According to r2SCAN+rVV10, Hg2Ba2NaCsSe2S2F2 (space group #12) has a V/N of 25.5 Å³/atom.
According to r2SCAN+rVV10, Cu3SbTe4 (space group #121) has a V/N of 27.4 Å³/atom.
According to DFT-HSE06, GaHg2AgSe4 (space group #82) has a V/N of 27.2 Å³/atom.
According to DFT-r2SCAN, Ga2Sc2ZnO7 (space group #187) has a V/N of 11.2 Å³/atom.
According to r2SCAN+rVV10, VKN2 (space group #122) has a V/N of 15.7 Å³/atom.
According to r2SCANh, BiLaSr23Te7O48 (space group #2) has a V/N of 14.9 Å³/atom.
At the DFT-r2SCAN level, ThP2O7 (space group P212121) shows a V/N of 17.4 Å³/atom.
At the DFT-r2SCAN level, ZnCa2N2 (space group #139) shows a V/N of 15.9 Å³/atom. When ZnCa2N2 (I4/mmm) is measured, the volume is 16.26 Å³/atom (diffraction).
According to DFT-r2SCAN, AgLaO2 (space group #166) has a V/N of 19.4 Å³/atom.
At the DFT-r2SCAN level, SnAuLu (space group #216) shows a V/N of 24.1 Å³/atom. When it is measured, the volume is 23.58 Å³/atom (diffraction).
According to DFT-r2SCAN, Ti2CrCuS6 (space group #8) has a V/N of 18.6 Å³/atom.
According to r2SCANh, Ti11PbK12S30 (space group #1) has a V/N of 24.6 Å³/atom.
According to r2SCAN+rVV10, Zr3ScC3 (space group #12) has a V/N of 14.9 Å³/atom.
According to DFT-r2SCAN, RbInSe2 (space group I-42d) has a V/N of 34.3 Å³/atom. Experiment gives RbInSe2 (C2/c) a volume of 32.77 Å³/atom (diffraction).
According to DFT-r2SCAN, Sr2B2O5 (space group #2) has a V/N of 14.0 Å³/atom. In experiments on Sr2B2O5 (P21/c), the volume is 13.66 Å³/atom (295 K, diffraction).
At the DFT-r2SCAN level, Co3GeSi5 (space group #156) shows a V/N of 12.8 Å³/atom.
At the DFT-r2SCAN level, MoZr2Y12LaO24 (space group #148) shows a V/N of 14.7 Å³/atom.
According to HSEsol, Zn15Mg16BaTe32 (space group #22) has a V/N of 31.1 Å³/atom.
At the DFT-r2SCAN level, ordered AlAs0.5P0.5 (space group #26) shows a V/N of 21.6 Å³/atom.
According to r2SCAN+rVV10, Lu3TbBr6 (space group #10) has a V/N of 28.6 Å³/atom.
At the r2SCAN+rVV10 level, HgF2·H2O (space group P21/c) shows a V/N of 10.2 Å³/atom.
According to DFT-r2SCAN, η-phase (Ni2Nb3Si) has a V/N of 14.4 Å³/atom.
At the r2SCAN+rVV10 level, CaCN2 (space group #194) shows a V/N of 14.3 Å³/atom. In experiments on CaCN2 (R-3m), the volume is 14.54 Å³/atom (diffraction).
According to DFT-r2SCAN, MoV2CrN5 (space group #186) has a V/N of 8.8 Å³/atom.
At the vdW-DF3-opt2 level, W18CS35 (space group #156) shows a V/N of 17.8 Å³/atom.
At the r2SCAN+rVV10 level, Al6FeGe4S12 (space group #217) shows a V/N of 22.8 Å³/atom.
According to r2SCAN+rVV10, CsTlCuVTe4 (space group Cc) has a V/N of 33.6 Å³/atom.
According to DFT-PBEsol, Co2LaP4 (space group #139) has a V/N of 15.9 Å³/atom.
At the DFT-r2SCAN level, Ba4KO4 (space group #87) shows a V/N of 24.5 Å³/atom.
At the vdW-DF-cx level, ErCl2 (space group #194) shows a V/N of 24.7 Å³/atom.
According to DFT-r2SCAN, B6AsN4 (space group #147) has a V/N of 10.2 Å³/atom.
At the r2SCAN+rVV10 level, GeSi2O6 (space group C2/c) shows a V/N of 13.4 Å³/atom.